Computed values

compound  space group  case  experiment  theory  volume per atom [Å³/atom]
P2S3  P-1, No. 2  -  -  PET-OMat-S+D3(BJ) (machine-learned potential)  22.1
NbTi3C2N2  I4/mmm, No. 139  -  -  DFT-HSE06  9.9
ScRuNiSn  F-43m, No. 216  -  -  DFT-HSE06  15.6
CoS  F-43m  -  CoS (P63/mmc): volume 12.66 Å³/atom (diffraction)  PET-OMat-S (machine-learned potential)  15.3
CaP3  C2/m  -  -  DFT-PBEsol  19.7
HfPd2Al  I4/mmm  -  -  DFT-PBEsol  16.0
ZrRu2Si  Fm-3m  -2% uniaxial strain along [001]  -  PET-MAD-S 1.6 (machine-learned potential)  14.4
AgAlSe2  P3m1, No. 156  -  AgAlSe2 (I-42d): volume 23.83 Å³/atom (diffraction)  DFT-PBEsol  20.9
3R-AgGaO2  -  uniaxial strain ε = -2% along [0001]  unstrained AgGaO2 (Pna21): volume 13.59 Å³/atom (293 K, diffraction)  r²SCAN+D4  11.8
TiS2  P21/c, No. 14  -  TiS2 (C2/m): volume 39.12 Å³/atom (diffraction)  PET-OMAD-S (machine-learned potential)  17.2
chalcopyrite CuInTe2  -  uniaxial strain ε = -3% along [100]  unstrained CuInTe2 (I-42d): volume 29.33 Å³/atom (diffraction)  PET-OMAD-S (machine-learned potential)  29.6
NaAsSe2  R3m, No. 160  -  NaAsSe2 (Pc): volume 25.47 Å³/atom (100 K, diffraction)  DFT (LDA)  22.1
Pd2Cu  I4/mmm, No. 139  -  -  EAM (force field)  13.9
TaPt2  Cmcm, No. 63  -  volume 15.90 Å³/atom (diffraction)  DFT-HSE06  16.0
Zn2Al2Se5  P-3m1  -  -  PBEsol+D3(BJ)  21.1
MgGa4As4Se  R3m, No. 160  -  -  PBEsol+D3(BJ)  23.1
Au2CuAgIn8  I4/mmm, No. 139  -  -  BLYP  26.9
BaCdCu2O4  Cmmm, No. 65  -  -  MACE-MPA-0 (machine-learned potential)  16.8
Al4Ga2Sb5As  R3, No. 146  -  -  DFT-r2SCAN  28.0
Sn2Ge3Si3  Cm, No. 8  -  -  DFT (LDA)  23.4
CsNaHgS2  I-4m2  -  -  PET-OMat-S (machine-learned potential)  29.2
Cu2HgGeSe2Te2  Fmm2  -1.6% biaxial strain in the (010) plane  -  DFT-PBEsol  24.8
ErPtBi  F-43m, No. 216  ε_biax = -1% in the (001) plane  -  CHGNet 0.3.0 (machine-learned potential)  25.1
Cu3Ga  Fm-3m, No. 225  -  -  DFT-PBEsol  12.1
GaAl2BN4  I-4, No. 82  at 8 gigapascals  -  r²SCAN+D3(BJ)  9.0
CsNa2BiBr6  R3  -  -  DFT-r2SCAN  35.5
CaAgSiGe2  I4mm  -  -  DFT-PBEsol  19.8
zinc-blende MgSe  -  -  -  DFT-PBEsol  26.2
CrAg8  I4/mmm  -  -  DFT-PBEsol  16.5
phi-AgIn2  -  ε_biax = -3% in the (001) plane  unstrained AgIn2 (I4/mcm): volume 22.17 Å³/atom (diffraction)  DFT-HSE06  22.2
Sc2HfIr2  P-3m1  +1.5% uniaxial strain along [11-20]  -  DFT-HSE06  19.8
Ir2Cd3  P-3m1, No. 164  -  -  vdW-DF-C09  19.0